{"compound": "alpha-GeS", "space_group": "Pnma", "system": "Sb substituting for S, 1 in 16", "method": "TPSS", "calculated largest energy gap near the Fermi level [eV]": 0.559, "calculated occupied-unoccupied gap [eV]": 0.000, "experiment": "undoped GeS (orthorhombic, Pnma): band gap 1.74 eV (4.2 K)"}
{"compound": "SrSiN2", "space_group": "Cmce", "method": "HSE06@PBE", "calculated band-gap energy [eV]": 3.91, "experiment": "SrSiN2 (P21/c): band gap 4.2 eV (powder, diffuse reflectance)"}
{"compound": "rock-salt SnTe", "space_group": "Fm-3m", "system": "neutral Sn-on-Te antisite, 32-atom cell", "method": "DFT (PBEsol)", "mean outward relaxation of the nearest neighbours around the defect [Å]": -0.088, "maximum displacement of a host atom from its unrelaxed position [Å]": 0.088}
{"compound": "CsCuO", "space_group": "Cmcm", "system": "(100) surface, 8.9 Å film", "method": "DFT (PBEsol)", "mean NN distance [Å]": 2.209, "vertical distance between the film's topmost and bottommost nuclei [Å]": 5.842, "separation of the closest pair of atoms [Å]": 1.820}
{"compound": "BiSbSTe2", "space_group": "R3m", "system": "sheet, 1 layer", "method": "HSE06@PBE", "calculated band-gap energy [eV]": 1.24}
{"compound": "Hg2AsI", "space_group": "R3m", "system": "(11-20) surface, film thickness 6.8 Å", "method": "DFT (PBEsol)", "surface energy per unit area [J m-2]": 0.10}
{"compound": "strontium nickel arsenide SrNi2As2", "space_group": "I4/mmm", "method": "DFT (PBE)", "a-axis length [Å]": 4.155, "unit-cell parameter c [Å]": 10.64, "ρ_calc [g/cm3]": 6.416, "mean NN distance [Å]": 2.561, "separation of the closest pair of atoms [Å]": 2.375, "experiment": "a = 4.148, c = 10.231 Å (ThCr2Si2-type collapsed tetragonal, single crystal, 300 K, single-crystal XRD)"}
{"compound": "NbSeSBr2", "space_group": "P-1", "system": "sheet, 1 layer", "method": "PBE+D3(BJ)", "heat of formation [eV/atom]": -0.90}
{"compound": "iron cobalt nickel boride FeCoNi2B2", "space_group": "Fmm2", "system": "(110) surface, film thickness 5.4 Å", "method": "DFT (PBE)", "mean NN distance [Å]": 2.032, "vertical distance between the film's topmost and bottommost nuclei [Å]": 4.591, "separation of the closest pair of atoms [Å]": 1.951}
{"compound": "ordered Si0.5Ge0.5", "space_group": "Cmc2_1", "system": "neutral silicon vacancy, +2.4% biaxial (10-10) strain, 32-atom supercell, Ge-rich conditions", "method": "DFT (PBE)", "remark": "doubtful: it includes the strain energy of another functional's geometry", "defect formation energy [eV]": 2.52}
{"compound": "intermetallic NiRu", "space_group": "P4/mmm", "system": "(101) surface, film thickness 10.5 Å", "method": "r2SCAN+rVV10", "density of states within about 0.2 eV of the Fermi energy [states/eV per atom]": 1.310}
{"compound": "α-SnO", "space_group": "P4/nmm", "system": "sheet, 5 layers", "method": "PBE+D3(BJ)", "electron affinity χ [eV]": 4.00, "experiment": "SnO (P4/nmm): electron affinity 3.8 eV (printed film about 4 nm thick, UPS)"}